DFT results

Calculations on HfZrSi2O8 (I-4m2) with DFT (PBE) yield an average volume per atom of 11 Å³ per atom.
With MACE-MPA-0 (machine-learned potential), we obtain for In2AuSb3 (P-3m1) an average volume per atom of 28 Å³ per atom.
Calculations on δ-niobium nitride with PET-MAD-S 1.6 (machine-learned potential) yield an average volume per atom of 11 Å³ per atom. Experimentally, it has a volume of 10.57 Å³/atom (diffraction).
Calculations on tantalum(V) nitride (Imm2) (+1.5% (001) biaxial strain) with DFT-LDA yield an average volume per atom of 11 Å³ per atom. In experiments on unstrained Ta3N5 (Cmcm), the volume is 12.82 Å³/atom (diffraction).
With PET-MAD-S 1.6 (machine-learned potential), we obtain for In3GaNSb3 (Pmm2) an average volume per atom of 28 Å³ per atom.
With DFT (PBEsol), we obtain for MnFePdNi (P3m1) an average volume per atom of 11 Å³ per atom.
With DFT-LDA, we obtain for CsCl-type ruthenium aluminide (P = 5 GPa) an average volume per atom of 13 Å³ per atom. When RuAl (Pm-3m) at ambient pressure is measured, the volume is 13.39 Å³/atom (diffraction).
With DFT (PBEsol), we obtain for LuRe6Sn6 (P6/mmm) an average volume per atom of 18 Å³ per atom.
Calculations on indium oxyfluoride (Fddd) with DFT (PBE) yield an average volume per atom of 13 Å³ per atom. In the lab, it shows a volume of 12.48 Å³/atom (diffraction).
Calculations on nickel phosphorus trisulfide (C2/m) ([100] axis strained uniaxially by +1%) with PBE+D3(BJ) yield an average volume per atom of 18 Å³ per atom.
Calculations on KNaNiF4 (I4mm) (-2% uniaxial strain along [110]) with DFT (PBEsol) yield an average volume per atom of 14 Å³ per atom.
Calculations on Mg3FeSi2O8 (Pmc21) ([010] axis strained uniaxially by +0.75%) with SevenNet-0 (machine-learned potential) yield an average volume per atom of 11 Å³ per atom.
Calculations on Mg14CuCoO16 (P4/mmm) (-3% (001) biaxial strain) with DFT (PBEsol) yield an average volume per atom of 9 Å³ per atom.
With DFT (PBEsol), we obtain for PdNiSi (F-43m) an average volume per atom of 14 Å³ per atom.
With vdW-DF-cx, we obtain for indium monoselenide (R3m) (P = 1.5 GPa) an average volume per atom of 28 Å³ per atom.
Calculations on CdZnSSe (P3m1) with Stillinger-Weber (force field) yield an average volume per atom of 24 Å³ per atom.